DFT results

Crystal	Method	Volume [Å³/atom]	lab value
Heusler ScNi2Sn	r²SCAN	15.0	volume 15.10 Å³/atom (diffraction)